In experiments on unstrained BiFeO3 (R3c), the volume is 12.46 Å³/atom (298 K, diffraction). With MACE-MPA-0 (machine-learned potential), we obtain for rhombohedral BiFeO<sub>3</sub> (space group R3c, #161) (uniaxially strained by -2% along [0001]) a volume of 13 Å³ per atom. Calculations on Cu<sub>2</sub>ZnSnO<sub>4</sub> (space group P-3m1, #164) with DFT-LDA yield a volume of 13 Å³ per atom.